Simulation summary

Compound & Symmetry & Case & Functional & Remark & Total (electronic + ionic) dielectric constant & experiment \\
\hline
ordered Mg$_{0.5}$Zn$_{0.5}$Te & P3m1 & (11$\bar{2}$0)-plane biaxial strain: +1.5% & GGA-PBEsol & doubtful & 10.0 & - \\
sphalerite SeZn & - & (001)-plane biaxial strain: -4.5% & GGA-PBE & doubtful & 10.4 & SeZn (sphalerite, F-43m): static permittivity 9.12 (single crystal, clamped (constant strain)) \\
ordered In$_{0.5}$Ga$_{0.5}$P & P3m1 & (0001)-plane biaxial strain: -1.2% & GGA-PBEsol & doubtful & 13.1 & - \\
half-Heusler TiCoSb & F-43m & -1.2% biaxial strain in the (111) plane & GGA-PBE & - & 31.1 & - \\
AlBNP & P3m1 & -2% biaxial strain in the (0001) plane & GGA-PBE & - & 10.1 & - \\
FNSrZn & P4/nmm & - & GGA-PBEsol & - & 32.7 & - \\
Al2PAs & R3m & - & GGA-PBE & - & 11.0 & - \\
ordered Mg$_{0.75}$Zn$_{0.25}$O & P4/mmm & -4.5% strain along the [001] axis, no transverse cell relaxation & LDA & - & 11.1 & - \\
AgCl$_{6}$Cs$_{2}$Y & Fm$\bar{3}$m & (001) plane strained biaxially by +2%, remaining dimensions unchanged & GGA-PBEsol & - & 13.7 & - \\
alpha-CaF$_{2}$ & - & [001] axis strained uniaxially by +2% & GGA-PBEsol & - & 8.1 & unstrained CaF2 (fluorite, Fm-3m): static permittivity 6.7 (at 640 kHz) \\
MgS$_{2}$ & R$\bar{3}$m & initialized in the C2/m phase & GGA-PBE & doubtful & 9.3 & - \\
Al$_{2}$As$_{2}$GaP & P3m1 & P = 0.5 GPa & GGA-PBEsol & - & 12.3 & - \\
ordered Sn$_{0.25}$Si$_{0.75}$C & P$\bar{4}$3m & [111] axis strained uniaxially by -0.8% & r²SCAN & - & 10.9 & - \\
GaN$_{3}$ScY & P3m1 & - & GGA-PBE & - & 57.9 & - \\
1T-Se$_{2}$Sn & P$\bar{3}$m1 & (0001)-plane biaxial strain: -1.5% & PBE+D3(BJ) & doubtful & 20.4 & unstrained Se2Sn (P-3m1): static permittivity 10 (along c, infrared reflectivity) \\
wurtzite GaN & - & (0001)-plane biaxial strain: +3% & GGA-PBE & - & 12.0 & unstrained GaN (hexagonal, P63mc): static permittivity 9 (298 K) \\
GaAs & F-43m & on the lattice of GaP & GGA-PBE & doubtful & 13.9 & unstrained GaAs (F-43m): static permittivity 12.5 (DC) \\
MgZnO2 & P-4m2 & - & GGA-PBEsol & - & 7.5 & - \\
BIBO (B$_{3}$BiO$_{6}$) & - & [001] axis strained uniaxially by -1.6% & GGA-PBEsol & - & 8.5 & unstrained B3BiO6 (α, C2): static permittivity 12 (single crystal, 298 K, component eps11, constant stress) \\
Ruddlesden-Popper Ba$_{2}$O$_{4}$Zr & I4/mmm & - & GGA-PBEsol & - & 36.1 & - \\
orthorhombic BaF2 & Pnma & - & GGA-PBE & - & 13.7 & BaF2 (Fm-3m): static permittivity 7.32 \\
ordered Hf$_{0.5}$Ti$_{0.5}$O$_{2}$ & P2$_{1}$2$_{1}$2 & under +1.5% shear between [100] and [010] & GGA-PBEsol & - & 55.7 & unstrained Hf0.5Ti0.5O2 (alloy, Pbcn): static permittivity 33 (293 K, dielectric measurement at 1 kHz) \\
ThTi2O6 & C2/c & +0.5% uniaxial strain along [010] & r²SCAN & - & 34.5 & - \\
rock-salt BaSe & Fm-3m & +0.75% biaxial strain in the (001) plane & GGA-PBEsol & - & 14.0 & unstrained BaSe (Fm-3m): static permittivity 10.7 \\
ordered In$_{0.25}$Al$_{0.75}$N & P3m1 & lattice parameters set to GaAl$_{3}$N$_{4}$ values & GGA-PBE & - & 9.0 & - \\
rutile HfO$_{2}$ & - & (001)-plane biaxial strain: +1% & GGA-PBE & - & 30.0 & unstrained HfO2 (phase not stated): static permittivity 25 (bulk value) \\
tetragonal O$_{3}$PbTi & - & - & GGA-PBEsol & doubtful & 77.8 & static permittivity 190 (ceramic, bulk) \\
HfSn2GeO8 & Pmmm & - & GGA-PBEsol & doubtful & 16.2 & - \\
MgO$_{2}$ & Pa$\bar{3}$ & - & LDA & - & 6.2 & - \\
2H-CSi & P6$_{3}$mc & (0001)-plane biaxial strain: +2% & GGA-PBE & - & 10.8 & unstrained CSi (4H, P63mc): static permittivity 10 \\
MgCdZn2O4 & Amm2 & +2.4% biaxial strain in the (001) plane & GGA-PBE & doubtful & 10.2 & - \\
CaO$_{3}$Ti & P4mm & lattice parameters set to SrTiO$_{3}$ values & GGA-PBEsol & doubtful: two programs disagree under PBEsol & 277.7 & unstrained CaO3Ti (Pnma): static permittivity 160 (ceramic, microwave frequency) \\